## Be4B in P4/nmm
vdW-DF-cx results
volume: 7.9 Å³ per atom
experiment: volume 8.00 Å³/atom (diffraction)

## tetragonal CsAuCl3 perovskite in I4/mmm
revPBE+D3 results
volume: 31.1 Å³ per atom
experiment: volume 30.49 Å³/atom (diffraction)

## cubic PbCsCl3 in Pm-3m
DFT (r2SCAN) results
lattice constant a: 5.680 Å
experiment: a = 5.61 Å (cubic perovskite)

## Cu2CoSnS4 in I-42m
MS2 results
spin moment of Co: 2.25 μB

## crednerite MnCuO2
optB86b-vdW results
lattice constant a: 5.555 Å
lattice constant b: 2.866 Å
lattice constant c: 5.905 Å
cell angle β: 103.53 degrees
experiment: a = 5.592, b = 2.883, c = 5.892 Å (on the paper's own axes)

## SrGa2S4 in Fddd, on the r2SCAN structure
r²SCAN0 results
theoretical least direct gap: 4.92 eV

## cubic HgTe in F-43m
OFR2 results
bulk modulus: 42 GPa
experiment: bulk modulus 42.3 GPa

## Ti3Na2O7 in P2_1/m
DFT (PBEsol) results
highest phonon at Γ with LO-TO splitting: 935 cm⁻¹

## AuRbCl4 in C2/c
DFT (LDA) results
formation energy: -1.13 eV per atom
experiment: formation enthalpy -614 kJ/mol (isoperibol solution calorimetry)

## chalcopyrite CuGaTe2 in I-42d
r²SCAN+rVV10 results
cohesive energy: 3.36 eV per atom
experiment: cohesive energy 3.239 eV per atom (heat of atomization)

## xenotime YPO4
PBE0 results
remark: the highest of several in any direction
LO phonon at Γ: 1203 cm⁻¹

## B20 MnSi
DFT (LDA) results
spin moment of Mn: 0.66 μB
experiment: ordered moment 0.4 μB (cubic B20, for Mn, helimagnetic ordered state)